Within MACE-MPA-0 (machine-learned potential), monoclinic Fe2PtMn2Ni2 (C2/m, #12) is found to have a frequency of the lowest Γ-point optical mode (negative values denote imaginary frequencies) of 114.8 cm^-1. Within OFR2, La3TiAl2O9 (P-3m1) is found to have an average DOS within approximately ±0.4 eV of the Fermi level of 0.303 states/eV per atom, a spin polarization near the Fermi level of 63.11 % and a largest atomic spin magnetic moment of 0.650 μ_B. Nb7Co6 μ phase was studied in GGA-PBEsol, where its formation enthalpy equals -0.22 eV/atom. orthorhombic TaPt2Pd (Pmmn, #59) (biaxially strained by +1.6% in the (001) plane) was studied in vdW-DF-C09, where its average DOS within approximately ±0.2 eV of the Fermi level equals 0.458 states/eV per atom. Within GGA-PBEsol, monoclinic ZnNbVO6 (Cm, #8) is found to have a V/N of 11.5 Å³/atom. Zr3AlC (Pm-3m) (+1% biaxial strain in the (001) plane) was studied in PET-OMat-S (machine-learned potential), where its V/N equals 18.8 Å³/atom. Within SevenNet-l3i5 (machine-learned potential), hexagonal Au2Ga (P63/mmc, #194) (remark: doubtful: it relaxed to a cell whose proportions differ from the given one's by over 8%) is found to have a V/N of 17.9 Å³/atom. In experiments on Au2Ga (Cmc21), the volume is 16.81 Å³/atom (diffraction). Within PBEsol+DMFT, cubic ScHfIrCo (F-43m, #216) (+2% biaxial strain in (110), no Poisson relaxation) is found to have a maximum long-time d-shell magnetic moment in the paramagnetic phase of 0.697 μ_B, a largest instantaneous d-shell magnetic moment of 1.530 μ_B and a quasiparticle mass enhancement 1/Z of 2.023. Within LDA, rhombohedral KNaSr2Cl6 (R3, #146) (remark: doubtful: it includes the strain energy of another functional's geometry) is found to have a formation enthalpy of -2.53 eV/atom. Within PET-MAD-S 1.6 (machine-learned potential), cubic double perovskite ScPb2TaO6 (at 12 gigapascals) is found to have a V/N of 12.6 Å³/atom. Within vdW-DF-cx, rhombohedral CoSnH6 (R-3, #148) is found to have a computed energy band gap of 0.00 eV. A15 Ti3Ir (Pm-3n, #223) was studied in SevenNet-0 (machine-learned potential) (remark: doubtful: the cell is unstable against strain in DFT), where its longitudinal sound velocity v_l (polycrystalline) equals 4.949 km s⁻¹, its transverse acoustic velocity v_T in polycrystalline form equals 1.861 km s⁻¹ and its Debye temperature from elastic wave velocities equals 250.6 K. Measurements on Ti3Ir (Pm-3n) find a Debye temperature of 239 K (polycrystal, calorimetric, T³ term of the low-temperature heat capacity). Within r²SCAN, trigonal ordered Cd0.625Hg0.375S (P3m1, #156) (biaxially strained by +1.6% in the (11-20) plane) is found to have a m_h* (harmonic average over directions) of 0.300 m_0, an E_strained − E_unstrained of 2.971 meV per atom and a mean in-plane stress σ_∥ (positive = tensile) of 1.262 GPa. Within PET-OMat-S (machine-learned potential), orthorhombic HgZn4S3Se2 (Imm2, #44) (biaxially strained by -2.4% in the (100) plane) is found to have a V/N of 22.1 Å³/atom. orthorhombic Tl2AgSb (Amm2, #38) (at 0.5 gigapascals) was studied in mBEEF, where its average DOS within approximately ±0.2 eV of the Fermi level equals 0.316 states/eV per atom and its mean carrier speed at the Fermi energy equals 7.987 10⁵ m/s. Within vdW-DF-C09, tetragonal KAu2P (I-42d, #122) (biaxially strained by -1.5% in the (001) plane) is found to have a m_h* (harmonic average over directions) of 0.235 m_0. hexagonal HgScAu (P-62m, #189) was studied in GGA-PBEsol, where its V/N equals 19.4 Å³/atom. hexagonal Ba2PtNiSb2 (P-6m2, #187) was studied in MACE-MPA-0 (machine-learned potential), where its bulk modulus B_0 equals 50 GPa. Within GGA-PBEsol, tetragonal Zr2Si (I4/mcm, #140) (+2.4% [110] uniaxial strain, lateral dimensions fixed) is found to have an average DOS within approximately ±0.2 eV of the Fermi level of 0.536 states/eV per atom, an E_strained − E_unstrained of 7.186 meV per atom and a tension-positive uniaxial stress of 5.438 GPa. Within HSE12s, tetragonal Co2B (I4/mcm, #140) (+1% [110] uniaxial strain) (remark: doubtful: it relaxed to a cell whose proportions differ from the given one's by over 8%) is found to have a computed energy band gap of 0.00 eV. Experiment gives unstrained Co2B (I4/mcm) a band gap of 0 eV (a metal, no gap). Within HSE, HfNb6C2N5 (Imm2) (at 16 GPa) is found to have a computed energy band gap of 0.00 eV. Within revTPSS, wilkmanite (Ni3Se4) (C2/m) is found to have a computed energy band gap of 0.00 eV. Experiment gives it a band gap of 0 eV (metallic, no gap). Within r²SCAN, hexagonal CuCN2 (P63/mmc, #194) is found to have a V/N of 10.1 Å³/atom. Experiment gives CuCN2 (Cmcm) a volume of 10.86 Å³/atom (diffraction). BiAsTe3 (R3m) was studied in HSE06+D3, where its cell parameter a equals 4.193 Å, its c-axis lattice parameter equals 30.23 Å, its density equals 7.216 g/cm^3 and its avg. NN distance r_NN equals 2.941 Å.